{"formula": "tetragonal Mn2B", "sg": "I4/mcm", "xc": "r²SCAN+D4", "mean atomic volume [Å3/atom]": 9.1, "measured": "volume 9.29 Å³/atom (diffraction)"}
{"formula": "magnetite (Fe3O4)", "sg": "Fd-3m", "xc": "B3LYP", "mean atomic volume [Å3/atom]": 10.9, "measured": "volume 10.57 Å³/atom (293 K, diffraction)"}
{"formula": "Cs2HgSn3Se8", "sg": "P2_12_12_1", "xc": "rVV10", "formation energy [eV/atom]": -0.58}
{"formula": "CdSb", "sg": "Pbca", "case": "on the r2SCAN+rVV10 structure", "xc": "diffusion Monte Carlo", "energy of cohesion [eV/atom]": 1.81}
{"formula": "Ba2CoWO6", "sg": "Fm-3m", "xc": "DFT (LDA)", "formation energy [eV/atom]": -2.64}
{"formula": "celestine (SrSO4)", "xc": "DFT-HSE06", "theoretical electronic band gap [eV]": 8.03}
{"formula": "Ni3V2O8", "sg": "Cmce", "xc": "vdW-DF-cx", "elastic constant C33 [GPa]": 226, "elastic constant C44 [GPa]": 59.3, "elastic constant C66 [GPa]": 64.2}
{"formula": "delta-MoN", "sg": "P6_3mc", "xc": "revPBE+D3", "net magnetization [μ_B/atom]": 0.00}
{"formula": "RbCoF3", "sg": "Pm-3m", "xc": "AM05", "remark": "without LO-TO splitting", "highest-frequency Γ mode without LO–TO splitting [1/cm]": 356, "measured": "highest zone-centre phonon 372.6 cm⁻¹ (infrared reflectivity fit)"}
{"formula": "Cs2AgBiCl6 double perovskite", "sg": "Fm-3m", "xc": "SCAN", "a-axis length [angstrom]": 10.775, "measured": "a = 10.793 Å (cubic double perovskite, single crystal, 298 K, single-crystal X-ray diffraction)"}
{"formula": "Nb2CAs MAX phase", "xc": "SCAN", "remark": "the same as without the splitting, since it is a metal in SCAN", "highest phonon frequency as q → 0 including the nonanalytic term [1/cm]": 605}
{"formula": "B2 YRh", "sg": "Pm-3m", "xc": "BLYP", "net magnetization [μ_B/atom]": 0.00}
{"formula": "Re2P", "sg": "Pnma", "xc": "HSE06+D3", "polycrystalline shear modulus G [GPa]": 234, "isotropic Young's modulus [GPa]": 580, "isotropic Poisson ratio ν": 0.238, "elastic constant C11 [GPa]": 784, "elastic constant C12 [GPa]": 243, "elastic constant C13 [GPa]": 240}
{"formula": "rutile NiF2", "sg": "P4_2/mnm", "xc": "r²SCAN0", "elastic constant C33 [GPa]": 235, "elastic constant C44 [GPa]": 48.4, "elastic constant C66 [GPa]": 109, "measured": "C33 220.8 GPa (300 K, ultrasonic pulse superposition), C44 46.5 GPa (300 K, ultrasonic pulse superposition), C66 99.4 GPa (300 K, ultrasonic pulse superposition)"}
{"formula": "L12 CrPt3", "sg": "Pm-3m", "xc": "SCAN", "a-axis length [angstrom]": 3.863, "measured": "a = 3.873 Å (diffraction)"}
{"formula": "Mg2Si", "sg": "Fm-3m", "xc": "HSEsol", "θ_Debye [K]": 594, "measured": "Debye temperature 578 K (from elastic constants, from measured elastic constants)"}
{"formula": "rhombohedral GeTe", "xc": "r²SCAN+rVV10", "a-axis length [angstrom]": 4.172, "lattice parameter c [angstrom]": 10.810, "measured": "a = 4.162, c = 10.672 Å (polycrystal, 295 K, XRD)"}
{"formula": "TlHgCl3", "sg": "Pnma", "xc": "SCAN", "mean atomic volume [Å3/atom]": 28.2}
{"formula": "KSb5S8", "sg": "Pc", "xc": "B3LYP", "remark": "it relaxed far from the starting structure", "theoretical electronic band gap [eV]": 2.89, "measured": "optical gap 1.82 eV (crystalline)"}
{"formula": "Al2W3O12", "sg": "Pbcn", "xc": "r²SCANh", "mean atomic volume [Å3/atom]": 15.3}
{"formula": "BaTi5O11", "sg": "P2_1/c", "xc": "B3LYP", "a-axis length [angstrom]": 7.607, "cell length b [angstrom]": 14.206, "lattice parameter c [angstrom]": 10.041, "lattice angle β [degrees]": 130.35}
{"formula": "alpha-Na2MoO4", "xc": "r²SCAN+rVV10", "formation energy [eV/atom]": -2.26, "measured": "formation enthalpy -368 kcal/mol (298 K)"}
{"formula": "GdPd3", "sg": "Pm-3m", "xc": "r²SCANh", "Gd spin moment [μB]": 7.04}
{"formula": "rock-salt CrN", "sg": "Fm-3m", "xc": "AM05", "remark": "without LO-TO splitting", "highest-frequency Γ mode without LO–TO splitting [1/cm]": 366, "measured": "CrN (Fm-3m): highest zone-centre phonon 403 cm⁻¹ (film, 300 K, far-infrared ellipsometry)"}
{"formula": "InVO4", "sg": "Cmcm", "xc": "PBE+U", "compression modulus [GPa]": 78, "measured": "bulk modulus 69 GPa (CrVO4-type)"}
{"formula": "Ge-I", "xc": "DFT-PBE", "a-axis length [angstrom]": 5.764, "measured": "a = 5.657 Å (diamond)"}
{"formula": "perovskite TbScO3", "xc": "DFT-PBE", "formation energy [eV/atom]": -3.53}
{"formula": "perovskite KMgF3", "xc": "HSE06+D3", "remark": "the highest polar mode's", "TO phonon frequency at Γ [1/cm]": 483}
{"formula": "Hf2InC MAX phase", "xc": "revPBE+D3", "mean atomic volume [Å3/atom]": 17.2}
{"formula": "GdScO3", "sg": "Pnma", "xc": "DFT-HSE06", "remark": "of the electrons alone, at long wavelengths", "index of refraction (n)": 2.05, "birefringence": 0.0503, "measured": "GdScO3 (Pnma): refractive index 2.17 (film, ellipsometry at 400 nm)"}
{"formula": "monoclinic Ga2S3", "sg": "Cc", "xc": "optB88-vdW", "formation energy [eV/atom]": -0.72, "measured": "formation enthalpy -516.3 kJ/mol (298 K)"}
{"formula": "C15 NdIr2", "xc": "revPBE", "a-axis length [angstrom]": 7.724, "measured": "a = 7.605 Å (diffraction)"}